compound	space group	case	method	remark	result	measured
ordered In0.5Ga0.5P	Cm, No. 8	under biaxial strain of -0.5% in the (001) plane	GGA-PBEsol	-	unit cell dimension a 13.19 Å; lattice parameter b 3.970 Å; lattice parameter c 11.38 Å; crystal density 4.552 g/cc; average distance from each atom to its closest neighbor 2.394 Å; distance from indium to the closest atom in its first coordination shell 2.503 Å	-
ordered Ge0.875Si0.125	C2/m, No. 12	-	DFT-LDA	-	atomic volume 21.5 Å3/atom	-
β-copper(I) chloride	-	uniaxial strain ∥ [1-100]: -0.8%	PET-OMAD-S+D3(BJ) (machine-learned potential)	without LO-TO splitting	maximum zone-center phonon frequency (no LO-TO splitting) 294 cm⁻¹	unstrained CuCl (F-43m): highest zone-centre phonon = 166 cm⁻¹ (4.2 K, inelastic neutron scattering)
ordered GeS1.5Se0.5	P3m1, No. 156	constrained to the Sn2S3Se lattice	MACE-MPA-0+D3(BJ) (machine-learned potential)	-	modulus of rigidity (Hill average) 6.28 GPa; Young's modulus (Voigt–Reuss–Hill average) 15.42 GPa; C11 37.63 GPa; C12 25.28 GPa; C13 -2.28 GPa; C33 7.24 GPa	-
AlGaN2	R3m	-	PET-OMat-S (machine-learned potential)	-	atomic volume 11.2 Å3/atom	-
NiCo3Si4	R3, No. 146	under biaxial strain of -3% in the (0001) plane	GGA-PBEsol	-	calculated E_gap 0.00 eV	-
AlGa3TlSb5	R3m, No. 160	-	r²SCAN	-	crystal density 5.691 g/cc; average distance from each atom to its closest neighbor 2.681 Å; unit cell dimension a 4.419 Å; lattice parameter c 54.31 Å; Sb-site bond length averaged over the 4 nearest neighbours 2.711 Å	-
Pb2GeSn	P3m1	-	DFT-LDA	-	DOS near E_F (about ±0.2 eV) 0.379 states/eV per atom	-
TiNb	Cmmm	-	GGA-PBEsol	-	DOS near E_F (about ±0.2 eV) 1.654 states/eV per atom; mean magnitude of the group velocity on the Fermi surface 3.716 10⁵ m/s; modulus of rigidity (Hill average) 37.21 GPa; Young's modulus (Voigt–Reuss–Hill average) 103.0 GPa; Poisson's ratio ν_H in the Hill approximation 0.384; v_L (polycrystal) 5.345 km/s	Ti0.5Nb0.5 (alloy, β, Im-3m): Young's modulus = 85 GPa (polycrystal, annealed 800 C, water quenched)
CuNaS	P4/nmm, No. 129	under biaxial strain of +2% in the (001) plane	WC	-	hole effective mass (harmonic mean over directions) 0.267 m₀	-
ZrI4 (zirconium tetraiodide)	P-43m, No. 215	-	rev-vdW-DF2	without LO-TO splitting	maximum zone-center phonon frequency (no LO-TO splitting) 244 cm⁻¹	-
VHfN2	P-6m2, No. 187	-	GGA-PBE	-	atomic volume 10.2 Å3/atom	-